First-principles data

Within r²SCAN, La6Te3SeS2 [C2/m] is found to have a mean atomic volume of 30.2 Å3/atom. orthorhombic yttrium indium oxide was studied in HSE, where its mean atomic volume equals 12.9 Å3/atom. In the lab, YInO3 (P63cm) shows a volume of 13.86 Å³/atom (diffraction). Within MS2, Ta3Nb3Pt2 [R32, rhombohedral] is found to have a mean atomic volume of 17.1 Å3/atom. Within GGA-PBEsol, Y3CoAl3Sn2 [P-62m, hexagonal] is found to have a mean atomic volume of 20.8 Å3/atom. alpha-polonium was studied in GGA-PBEsol, where its mean atomic volume equals 35.8 Å3/atom. In experiments on it, the volume is 37.43 Å³/atom (283 K, diffraction). NbRuCo [P63/mmc, hexagonal] was studied in GGA-PBEsol, where its mean atomic volume equals 13.4 Å3/atom. La4CoPd [P2/m] was studied in GGA-PBEsol, where its mean atomic volume equals 28.9 Å3/atom. Within GGA-PBEsol, LaCuNiGe2 [I-4m2, tetragonal] is found to have a mean atomic volume of 17.2 Å3/atom. Within HSE, InSiCN [P3m1] is found to have a mean atomic volume of 12.5 Å3/atom. Within PBE0, In3GaAs2Sb2 [Amm2, orthorhombic] is found to have a mean atomic volume of 30.0 Å3/atom. Within MACE-MPA-0 (machine-learned potential), Ta3Nb3Pd2 [R32, rhombohedral] is found to have a mean atomic volume of 17.3 Å3/atom. MoRh6Ga [P4/mmm, tetragonal] was studied in HSE, where its mean atomic volume equals 13.7 Å3/atom. Within PET-MAD-S 1.6 (machine-learned potential), GaAl4PSb4 [Imm2, orthorhombic] is found to have a mean atomic volume of 27.4 Å3/atom. Within GGA-PBEsol, CuAgAl2S3Te [P1] is found to have a mean atomic volume of 21.3 Å3/atom. Within HSE, FrLi2As [Pmmn, orthorhombic] is found to have a mean atomic volume of 27.6 Å3/atom. Within HSE, Ca2GeTe3 [Immm, orthorhombic] is found to have a mean atomic volume of 30.7 Å3/atom. CsTiTe2 [C2/c, monoclinic] was studied in SevenNet-0 (machine-learned potential), where its mean atomic volume equals 43.8 Å3/atom. ScAl3Te6 [R3, rhombohedral] was studied in SCAN+rVV10, where its mean atomic volume equals 27.6 Å3/atom. Within GGA-PBEsol, NbCo2Ni [R-3m, rhombohedral] is found to have a mean atomic volume of 11.7 Å3/atom. Pd3Au3Ag [P63/m, hexagonal] was studied in EAM (force field), where its mean atomic volume equals 16.0 Å3/atom. Tl2TiCl2Br4 [C2/m, monoclinic] was studied in GGA-PBEsol, where its mean atomic volume equals 27.9 Å3/atom. Li8Be4SnGe3 [P-43m, cubic] was studied in MACE-MPA-0 (machine-learned potential), where its mean atomic volume equals 12.6 Å3/atom. Within r²SCAN, LaCu2GaSn [P4/nmm, tetragonal] is found to have a mean atomic volume of 19.8 Å3/atom. Within SevenNet-0 (machine-learned potential), HfSnGe2O8 [Cmmm, orthorhombic] is found to have a mean atomic volume of 11.2 Å3/atom. Zn5Se2Te3 [Imm2, orthorhombic] was studied in SevenNet-l3i5 (machine-learned potential), where its mean atomic volume equals 27.1 Å3/atom. Zn2Hg2STe3 [Cm, monoclinic] was studied in PET-OMat-S (machine-learned potential), where its mean atomic volume equals 30.7 Å3/atom. NbIr3 [Pm-3m, cubic] was studied in PET-OMat-S (machine-learned potential), where its mean atomic volume equals 15.2 Å3/atom. In experiments on it, the volume is 14.75 Å³/atom (diffraction). Within r²SCAN, LiNi2Si [Fm-3m] is found to have a mean atomic volume of 10.3 Å3/atom. V2MnSn2Si4 [C2, monoclinic] was studied in PET-OMat-S (machine-learned potential), where its mean atomic volume equals 14.9 Å3/atom. bismuth selenide (Bi2Se3) [P-3m1, trigonal] was studied in rev-vdW-DF2, where its mean atomic volume equals 29.8 Å3/atom. Experimentally, Bi2Se3 (R-3m) has a volume of 28.38 Å³/atom (diffraction). Within r²SCAN, PbHgZnS3 [C2, monoclinic] is found to have a mean atomic volume of 23.3 Å3/atom. Ni2AuSn4 [R-3m, rhombohedral] was studied in PET-OMat-S (machine-learned potential), where its mean atomic volume equals 20.3 Å3/atom.